First-principles data

Within r2SCAN, monoclinic HfN₄Ti₅ in #12 is found to have a V/N of 11.8 Å^3/atom. Within r2SCAN, cubic MnTe (manganese telluride) in #221 is found to have a V/N of 22.9 Å^3/atom. Measurements on MnTe (P63/mmc) find a volume of 25.70 Å³/atom (300 K, diffraction). InTiNb2O6 in P63/mcm was studied in r2SCAN, where its V/N equals 12.1 Å^3/atom. Within r2SCANh, cubic tin tungstate is found to have a V/N of 16.6 Å^3/atom. Experimentally, SnWO4 (Pnna) has a volume of 13.65 Å³/atom (diffraction). orthorhombic Bi₂Ca in #63 was studied in rev-vdW-DF2, where its V/N equals 30.6 Å^3/atom. As measured, it has a volume of 30.82 Å³/atom (diffraction). C15 HfCo2 in Fd-3m was studied in r2SCAN, where its V/N equals 13.6 Å^3/atom. Experimentally, it has a volume of 13.68 Å³/atom (diffraction). Within r2SCAN, tetragonal B₂Ta₂V in #127 is found to have a V/N of 11.6 Å^3/atom. rhombohedral InNSZn in #160 was studied in r2SCAN+rVV10, where its V/N equals 17.2 Å^3/atom. monoclinic AgP₂ (silver diphosphide) in #15 was studied in r2SCAN, where its V/N equals 19.9 Å^3/atom. Experimentally, AgP2 (P21/c) has a volume of 18.76 Å³/atom (diffraction). Within r2SCAN+U, rhombohedral HfLu₄O₁₄Ti₃ in #166 is found to have a V/N of 11.7 Å^3/atom. orthorhombic N₃PSi in #33 was studied in r2SCAN, where its V/N equals 11.2 Å^3/atom. tetragonal GePaTe in #129 was studied in optB86b-vdW, where its V/N equals 24.8 Å^3/atom. Within revTPSS, Sc4PtAu3 in Im-3m is found to have a V/N of 18.6 Å^3/atom. Within r2SCAN+rVV10, orthorhombic AsLaSe in #62 is found to have a V/N of 25.7 Å^3/atom. Within r2SCAN+U, NaAgCu2O4 in P-1 is found to have a V/N of 11.5 Å^3/atom. orthorhombic NiO₂Sr in #63 was studied in r2SCAN, where its V/N equals 13.8 Å^3/atom. Experiment gives it a volume of 14.34 Å³/atom (diffraction). Within r2SCAN, CaYIr3Zn in R3m is found to have a V/N of 17.7 Å^3/atom. fluorite-type titanium hydride was studied in r2SCAN, where its V/N equals 7.1 Å^3/atom. When it is measured, the volume is 7.25 Å³/atom (diffraction). tetragonal As₄In₂MgSn in #121 was studied in r2SCAN+rVV10, where its V/N equals 27.7 Å^3/atom. Within HSE06, ZnRuS4 in P21/c is found to have a V/N of 16.0 Å^3/atom. orthorhombic MgO₃Zn₂ in #36 was studied in HSE06+D3, where its V/N equals 11.6 Å^3/atom. Within HSE06+D3, TeOBr2 in Imm2 is found to have a V/N of 27.2 Å^3/atom. cubic Br₆Cs₂HgMg in #225 was studied in r2SCAN+rVV10, where its V/N equals 32.4 Å^3/atom. Within r2SCAN, orthorhombic P₅Sc₄Zr in #71 is found to have a V/N of 18.7 Å^3/atom. triclinic CuNi₄O₅ in #2 was studied in r2SCAN+U, where its V/N equals 9.2 Å^3/atom. tetragonal BaH₆Ru₂ in #92 was studied in r2SCAN, where its V/N equals 9.5 Å^3/atom. Cs2Ge4O9 in P63/m was studied in r2SCANh, where its V/N equals 14.9 Å^3/atom. Within r2SCAN, tetragonal B₄W₃ in #115 is found to have a V/N of 9.7 Å^3/atom. Within r2SCAN, tetragonal Al₂PtRu in #123 is found to have a V/N of 13.6 Å^3/atom. Within r2SCAN, tetragonal AlGe₂Pt₅Si₂Ti₅ in #119 is found to have a V/N of 17.3 Å^3/atom. Within r2SCAN, ScCo2In in Pmma is found to have a V/N of 16.6 Å^3/atom. Within r2SCAN, tetragonal N₇Zr₈ in #123 is found to have a V/N of 12.9 Å^3/atom.